DFT results

SevenNet-0 (machine-learned potential) run on Ni in Fm-3m, +1.5% biaxial strain in the (001) plane finished: volume = 11 Å³/atom [expt.: unstrained Ni (Fm-3m): volume = 10.94 Å³/atom (293 K, diffraction)]
PET-OMat-S (machine-learned potential) run on lithium aluminum disulfide in P3m1, +1.5% (0001) biaxial strain finished: volume = 21 Å³/atom
PBE run on PtPdGeSi in Pm finished: volume = 16 Å³/atom
PBEsol run on Heusler LiAg2Sn finished: volume = 18 Å³/atom [expt.: volume = 17.90 Å³/atom (293 K, diffraction)]
Stillinger-Weber (force field) run on CdZn3S4 in Pm finished: volume = 21 Å³/atom
PBEsol run on A15 Zr3Au in Pm-3n finished: volume = 20 Å³/atom [expt.: volume = 20.64 Å³/atom (diffraction)]
PW91 run on TaNb5 in P2/m finished: volume = 18 Å³/atom
rigid-ion Morse (force field) run on α-quartz silicon(IV) oxide finished: volume = 13 Å³/atom [expt.: volume = 12.58 Å³/atom (diffraction)]
rev-vdW-DF2 run on NiPSe3 in R3, +1.5% biaxial strain in the (0001) plane finished: volume = 21 Å³/atom
PBE run on cubic GeTe in Fm-3m finished: volume = 27 Å³/atom [expt.: volume = 27.16 Å³/atom (diffraction)]
SevenNet-0 (machine-learned potential) run on Cu2NiSn in Amm2, uniaxial strain ε = +1.2% along [010] finished: volume = 14 Å³/atom [expt.: unstrained Cu2NiSn (Fm-3m): volume = 13.26 Å³/atom (diffraction)]
rev-vdW-DF2 run on TiMo3Se4Te4 in Pm finished: volume = 23 Å³/atom